A two-dimensional crystal of GeSi<sub>3</sub>H (with F for the outermost H) was studied in HSE06@PBE, where its VBM depth below vacuum equals 7.17 eV.
Within SCAN, AlGa<sub>2</sub>P<sub>3</sub> (Imm2) is found to have a calculated VBM–CBM gap of 1.91 eV.
Within HSE06@PBE, In2Ga2AlAs4P (Cm) is found to have a calculated VBM–CBM gap of 1.19 eV.
monoclinic Bi4SSeTe4 (C2/m, #12) was studied in PBE+D3(BJ), where its atomic volume equals 31.2 Å^3/atom.
In experiments on bulk Pd2LaGe2 (I4/mmm), the band gap is 0 eV (a metal, no gap). a Pd<sub>2</sub>LaGe<sub>2</sub>(100) slab (I4/mmm) (8.7 Å film) was studied in PBEsol, where its calculated VBM–CBM gap equals 0.00 eV.
In experiments on Rb2SbCl6 (Fm-3m), a = 10.14 Å (293 K, diffraction). Within r²SCAN, Rb<sub>2</sub>SbCl<sub>6</sub> (Fm-3m) is found to have an a-axis lattice constant of 10.21 Å.
Within r²SCAN, GaScO<sub>3</sub> (R3c) is found to have a formation energy per atom of -2.92 eV atom⁻¹.
TiHf<sub>2</sub>SrBa<sub>2</sub>O<sub>9</sub> (Cmmm) was studied in MACE-MPA-0 (machine-learned potential), where its bulk elastic modulus equals 163 GPa.